Simulation summary

compound & space group & case & functional & result & observed \\
\hline
orthorhombic Mo1 Se8 W3 & Pmm2 & - & PBE+D3(BJ) & lattice constant a 3.280 Å; lattice constant b 12.77 Å; lattice constant c 5.682 Å; density 8.924 g/cm³; mean distance to the nearest neighbour 2.533 Å & - \\
NbWSSe3 & P3m1 & - & PBE+D3(BJ) & lattice constant a 3.312 Å; lattice constant c 12.52 Å; density 7.620 g/cm³; mean distance to the nearest neighbour 2.522 Å; shortest distance from Se to its first shell of neighbours 2.551 Å; longest distance from Se to its first shell of neighbours 2.575 Å & - \\
Bi2 In1 Sb1 Te6 & - & 2D form & r2SCAN & lattice constant a 4.338 Å; lattice constant b 7.499 Å; mean distance to the nearest neighbour 3.019 Å; height between the outermost atoms 7.418 Å & - \\
rhombohedral Ga4 S1 Se3 & R3m & +0.8% biaxial strain in the (0001) plane & PBE+D3(BJ) & lattice constant a 3.758 Å; lattice constant c 46.86 Å; density 4.761 g/cm³; mean distance to the nearest neighbour 2.442 Å; shortest distance from Se to its first shell of neighbours 2.471 Å; longest distance from Se to its first shell of neighbours 2.473 Å & - \\
Co3NiSi8 & Pmmm & - & PBE & lattice constant a 3.794 Å; lattice constant b 5.382 Å; lattice constant c 7.577 Å; density 4.938 g/cm³; mean distance to the nearest neighbour 2.313 Å; shortest distance from Co to its first shell of neighbours 2.305 Å & - \\
cubic O6 Pb2 Ti1 Zr1 & Fm3̄m & - & PBEsol & lattice constant a 8.052 Å; density 8.263 g/cm³; mean distance to the nearest neighbour 2.143 Å & - \\
ZrTiPd2Sn2 & P-4m2 & at 2 GPa & PBEsol & lattice constant a 4.379 Å; lattice constant c 6.194 Å; density 8.241 g/cm³; mean distance to the nearest neighbour 2.673 Å; shortest distance from Zr to its first shell of neighbours 2.708 Å; longest distance from Zr to its first shell of neighbours 2.708 Å & - \\
hexagonal Al2 Ge2 Ni7 & P6̄m2 & - & PBEsol & lattice constant a 3.936 Å; lattice constant c 9.799 Å; density 7.707 g/cm³; mean distance to the nearest neighbour 2.349 Å & - \\
thortveitite-type In₂Ge₂O₇ & C2/m & at 3 GPa & PBE & lattice constant a 6.701 Å; lattice constant b 8.890 Å; lattice constant c 4.990 Å; density 5.561 g/cm³; mean distance to the nearest neighbour 1.839 Å; shortest distance from Ge to its first shell of neighbours 1.755 Å & In2Ge2O7 (C2/m): a = 6.647, b = 8.773, c = 4.918 Å (300 K, X-ray diffraction, on the paper's own axes) \\
CoNi4Si10 & R-3m & -3% uniaxial strain along [0001] & PBE & lattice constant a 3.861 Å; lattice constant c 45.50 Å; density 4.873 g/cm³; mean distance to the nearest neighbour 2.299 Å; shortest distance from Ni to its first shell of neighbours 2.296 Å; longest distance from Ni to its first shell of neighbours 2.363 Å & - \\
triclinic Ba1 Fe2 O8 P2 & P1̄ & +1.6% uniaxial strain along [010] & r2SCAN & lattice constant a 4.791 Å; lattice constant b 4.874 Å; lattice constant c 8.394 Å; density 4.580 g/cm³; mean distance to the nearest neighbour 1.717 Å; shortest distance from Ba to its first shell of neighbours 2.833 Å & - \\
NbTi2Si6 & C222 & -0.75% uniaxial strain along [010] & PBE & lattice constant a 4.769 Å; lattice constant b 8.161 Å; lattice constant c 6.603 Å; density 4.615 g/cm³; mean distance to the nearest neighbour 2.571 Å; shortest distance from Si to its first shell of neighbours 2.543 Å & - \\
monoclinic Cd3 S2 Se1 & Cm & - & r2SCAN & lattice constant a 15.57 Å; lattice constant b 4.226 Å; lattice constant c 10.05 Å; density 5.001 g/cm³; mean distance to the nearest neighbour 2.567 Å; β of the conventional cell 105.2 ° & - \\
rhombohedral Ge3 N8 Zr3 & R3 & +1.6% biaxial strain in the (0001) plane & PBE & lattice constant a 10.25 Å; lattice constant c 6.449 Å; density 5.128 g/cm³; mean distance to the nearest neighbour 1.924 Å; shortest distance from N to its first shell of neighbours 1.861 Å; longest distance from N to its first shell of neighbours 2.091 Å & - \\
pre-perovskite PbTiO3 & I4/m & +2% uniaxial strain along [001] & PBE & lattice constant a 12.58 Å; lattice constant c 3.870 Å; density 6.571 g/cm³; mean distance to the nearest neighbour 1.931 Å; shortest distance from Ti to its first shell of neighbours 1.775 Å; longest distance from Ti to its first shell of neighbours 1.993 Å & unstrained PbTiO3 (P4mm): density = 7.9 g/cm³ (single crystal); unstrained PbTiO3 (I4/m): a = 12.385, c = 3.82 Å (293 K, diffraction) \\
rhombohedral N4 Nb2 Ta1 Ti1 & R3̄m & - & PBEsol & lattice constant a 3.057 Å; lattice constant c 30.29 Å; density 9.563 g/cm³; mean distance to the nearest neighbour 2.153 Å & - \\